Computed values

Co2VAsO7 in Cm | PBE+U | net spin moment: 0.0 μ_B/atom
Ge in P63/mmc | GGA-PBE (remark: doubtful) | average band velocity magnitude at EF: 12.61 10⁵ m/s
ScAlO3 in R32 | GGA-PBE | elastic tensor component C33: 310.4 GPa | elastic tensor component C44: 94.41 GPa | Voigt-Reuss-Hill Poisson ratio ν_VRH: 0.284 | vL (polycrystal): 9.269 km s⁻¹ | polycrystalline transverse sound velocity: 5.094 km s⁻¹ | elastic Debye temperature θD: 776.8 K [expt.: ScAlO3 (perovskite, Pnma): longitudinal speed of sound = 10.08 km/s (isotropic aggregate), transverse speed of sound = 5.72 km/s (isotropic aggregate)]
NaCuS in P4/nmm, +2% equibiaxial strain in (001) | GGA-PBEsol | harmonic average of the effective mass of holes over crystal directions: 0.262 mₑ | energy difference ΔE with respect to the unstrained lattice: 3.655 meV/atom | average in-plane normal stress (+ tensile, − compressive): 1.801 GPa
ScInGeO in R-3m | r²SCAN | electronic DOS in a window of about ±0.2 eV centered on the Fermi energy: 0.345 states/eV per atom
alpha-Sn2P2O7 in P21/c, -1.5% biaxial strain in the (001) plane, other dimensions held | GGA-PBEsol | average nearest-neighbor distance: 1.636 Å | shortest O–neighbor distance in the first coordination shell: 1.519 Å | distance from O to its farthest first-shell neighbor: 1.589 Å
cubic LuH2, -3% equibiaxial strain in (001) | rSCAN | computed VBM–CBM gap: 0.0 eV [expt.: unstrained LuH2 (cubic fluorite, Fm-3m): band gap = 0 eV (metallic, no gap)]
Ge2As2Te5 in P-3m1, (0001)-plane biaxial strain: +2.4%, cell clamped out of plane | r2SCAN+rVV10 | computed VBM–CBM gap: 0.3 eV